Formula  Space group  Case  experiment  Theory  Remark  Maximum local spin moment [μB]
scandium bismuth iron oxide ScBi₂FeO₆  R3, no. 146  -  -  DFT (LDA)  -  4.083
rhombohedral CrBr₃  -  -  ordered moment = 2.74 μB (rhombohedral layered, for Cr, 6 K, neutron powder diffraction)  DFT (LDA)  -  2.892
CoV2O6  C2/m  -  ordered moment = 4.77 μB (for Co, including a large orbital part, at 4 K, by neutron diffraction, on a powder)  DFT-PBE  -  2.406
chromium niobium oxide CrNbO₄  I4̄m2, no. 119  -  -  DFT-r2SCAN  -  2.709
SiGe  Cm, no. 8  neutral V_Si (next to 2 Ge and 2 Si), 36-atom simulation cell  -  DFT-HSE06  -  0.152
magnesium zinc oxide MgZn₂O₃  P3m1, no. 156  N_O (next to 3 Mg and 1 Zn), 8.33% N substitution  -  DFT-r2SCAN  doubtful  0.508
iron gallium chloride FeGaCl₆  R3, no. 146  nanosheet, 1-layer-thick film  -  rev-vdW-DF2  doubtful: the cells may be in different spin or electronic states, so their differences needn't come from the stated change  3.818
defect chalcopyrite Ga₂HgSe₄  -  neutral Se_Ga (site 2 of 2), 35-atom simulation cell  -  HSE06@PBE  doubtful: the result may have an error that comes from the set-up or the analysis  0.184
Li₃Cl₂Br  P3m1, no. 156  Se_Br (site 1 of 2), 12.5% Se substitution  -  DFT-PBE  -  0.337
Al₄Se₃S  P3m1, no. 156  Cd_Al (site 3 of 4), substituted fraction x = 1/16  -  r²SCAN+D3(BJ)  -  0.061
In2AlN3  P3m1  C substituting for N (site 1 of 6), 5.56% C  -  DFT-PBE  -  0.140
gold chromium oxide AuCrO₂  R3̄m, no. 166  -  -  DFT-PBE  -  2.702